## ceria (cerium dioxide)
r2SCAN+D3 results
bulk modulus B: 195 GPa
measured: bulk modulus = 204 GPa (fluorite, 300 K)

## half-Heusler titanium cobalt antimonide in #216
LAK results
bulk modulus B: 145 GPa

## antifluorite magnesium stannide in #225
DFT (PBE) results
bulk modulus B: 41 GPa
measured: bulk modulus = 41.3 GPa (single crystal, from measured single-crystal elastic constants)

## Ti₂GaN MAX phase
DFT (PBEsol) results
bulk modulus B: 172 GPa
measured: bulk modulus = 189 GPa (hexagonal, fit to compression data up to about 50 GPa)

## MAX-phase V₂GeC
PBE0 results
bulk modulus B: 218 GPa
measured: bulk modulus = 165 GPa (MAX phase)

## hcp cadmium in #194
rVV10 results
bulk modulus B: 40 GPa
measured: bulk modulus = 46.7 GPa (300 K)

## γ-nickel orthosilicate
r2SCAN+rVV10 results
bulk modulus B: 232 GPa
measured: bulk modulus = 227 GPa (spinel, K' fixed at 4)

## aluminum antimonide
B3LYP results
bulk modulus B: 50 GPa
measured: bulk modulus = 59 GPa (polycrystal, 298 K)

## auricupride (Cu₃Au)
rVV10 results
bulk modulus B: 137 GPa
measured: bulk modulus = 152 GPa

## tetragonal CsPb2Br5 in I4/mcm
HSEsol, Reuss's bound, as under hydrostatic pressure results
bulk modulus B: 13 GPa
measured: bulk modulus = 11.5 GPa (tetragonal layered, high-pressure diffraction)

## geikielite (magnesium titanate)
r2SCAN, Reuss's bound at 300 K results
bulk modulus B: 169 GPa
measured: bulk modulus = 161 GPa (single crystal, high-pressure single-crystal X-ray diffraction)

## magnesium plumbide in #225
r2SCAN meta-GGA results
bulk modulus B: 43 GPa
measured: bulk modulus = 38.6 GPa (Voigt average from measured stiffnesses)

## zircon terbium vanadate
PBE+D3 results
bulk modulus B: 135 GPa
measured: bulk modulus = 122 GPa (zircon, powder, 300 K, high-pressure synchrotron XRD)

## PtAs2 in Pa-3
revTPSS results
bulk modulus B: 149 GPa
measured: bulk modulus = 220 GPa (high-pressure equation of state)

## lutetia in #206
PET-OMat, Reuss's bound at 300 K, on a structure that the potential relaxed and DFT didn't results
bulk modulus B: 149 GPa
measured: bulk modulus = 138.96 GPa (Mn2O3 type, polycrystal, 293 K, isothermal, 96% dense, resonance)

## γ'-molybdenum monocarbide
r2SCANh results
bulk modulus B: 364 GPa

## monticellite (CaMgSiO4) in Pnma
vdW-DF-cx results
bulk modulus B: 105 GPa
measured: bulk modulus = 113 GPa (olivine, single crystal, 300 K, isothermal, K' fixed at 4, natural sample with minor Fe, high-pressure X-ray diffraction)

## BiMn2O5 in Pbam
optB86b-vdW, Reuss's bound, as under hydrostatic pressure results
bulk modulus B: 145 GPa
measured: bulk modulus = 138 GPa (synchrotron powder XRD in diamond anvil cell)

## bertrandite (Be₄Si₂O₇(OH)₂)
optB88-vdW results
bulk modulus B: 74 GPa
measured: bulk modulus = 72 GPa (bertrandite, high-pressure X-ray diffraction)

## delafossite cuprous chromite
AM05 results
bulk modulus B: 153 GPa
measured: bulk modulus = 156.7 GPa (powder, high-pressure X-ray diffraction)

## PrAlO3 in R-3c
rev-vdW-DF2 results
bulk modulus B: 195 GPa

## CeCoIn5 in P4/mmm
r2SCAN+D3 results
bulk modulus B: 70 GPa
measured: bulk modulus = 78.2 GPa (tetragonal HoCoGa5 type, powder, 295 K, high-pressure x-ray diffraction)

## RuO2 in Pa-3
r2SCAN+rVV10 results
bulk modulus B: 272 GPa
measured: bulk modulus = 399 GPa (cubic Pa-3)

## spinel ZnGa2O4 in Fd-3m
LAK results
bulk modulus B: 192 GPa
measured: bulk modulus = 233 GPa (spinel)

## 211 MAX phase vanadium aluminum carbide
PBE0 results
bulk modulus B: 200 GPa
measured: bulk modulus = 152 GPa (polycrystal, ultrasonic speeds of sound)

## α-NbO2 in I41/a
r2SCAN+D3 results
bulk modulus B: 242 GPa
measured: bulk modulus = 230 GPa (distorted rutile (alpha), powder, equation of state from x-ray diffraction)

## rock-salt niobium nitride
HSE06 hybrid DFT results
bulk modulus B: 347 GPa
measured: bulk modulus = 319 GPa (on a polycrystal)

## WB4 in P63/mmc
r2SCAN0 results
bulk modulus B: 322 GPa
measured: WB4 (hexagonal hP10, P63/mmc): bulk modulus = 262.5 GPa (single crystal, 295 K, single-crystal X-ray diffraction under pressure to 54 GPa)

## bcc Fe in Im-3m
RPBE results
bulk modulus B: 171 GPa
measured: bulk modulus = 170 GPa (α)

## orthorhombic calcium zirconate
revPBE results
bulk modulus B: 142 GPa
measured: bulk modulus = 154 GPa

## CaB₃O₃(OH)₅·4H₂O in #14
SCAN results
remark: it relaxed far from the starting structure
bulk modulus B: 33 GPa

## CuSe3Br in Pmna
r2SCAN+rVV10 results
bulk modulus B: 25 GPa